Calculated properties

| crystal | symmetry | case | functional | remark | volume [Å³/atom] | measured |
|---|---|---|---|---|---|---|
| BAl3As4 | Pm | - | GFN1-xTB (tight binding) | - | 19.3 | - |
| magnesium zinc oxide (Mg5Zn2O7) | C2/m | - | r²SCAN | - | 9.4 | - |
| CrFeZnGa intermetallic | P4mm | - | PBE+rVV10L | - | 13.3 | - |
| VPd2Pb intermetallic | Fm-3m | - | PBE | not the ground state | 17.6 | - |
| hafnium molybdenum nitride (HfMoN2) | P-6m2 | - | rSCAN | - | 10.7 | - |
| Co5Cu3 intermetallic | Fmm2 | -1% (010) biaxial strain | PBEsol | - | 10.6 | - |
| Cs2CuInBr6 | Fm-3m | - | PBE+D3 | - | 32.4 | - |
| sodium niobium oxide (NaNbO3) | R3m | -1.5% (0001) biaxial strain | PBE | - | 12.5 | unstrained NaNbO3 (Pbcm): volume = 11.88 Å³/atom (diffraction) |
| AlGa5N6 | Cm | - | PET-OMAD-S (machine-learned potential) | - | 11.2 | - |
| ellisite (Tl3AsS3) | R3m | - | PBE | - | 29.2 | volume = 26.41 Å³/atom (diffraction) |
| BaSi6N8 | Imm2 | - | MACE-MPA-0 (machine-learned potential) | - | 12.3 | - |
| niobium oxide (Nb2O5) | Pbam | - | MACE-MPA-0 (machine-learned potential) | - | 17.7 | Nb2O5 (C2/c): volume = 11.91 Å³/atom (diffraction) |